DFT results

Compound; Symmetry; Case; Method; Result; measured
cubic antiperovskite Ca3GeO; Pm-3m; -; DFT (PBEsol); average volume per atom 20 Å³/atom; volume 21.14 Å³/atom (diffraction)
PdIrTe3; Cmc2_1; -; DFT (PBEsol); average DOS within approximately ±0.2 eV of the Fermi level 0.572 states/eV per atom; -
Ca2RhNiGe2; P-4m2; substitutional Fe impurity at the Rh site, 1-in-4 replacement; DFT (PBEsol); substitution energy 0.8 eV; -
MgLaNiAl; Cmc2_1; -; DFT (PBEsol); average volume per atom 20 Å³/atom; -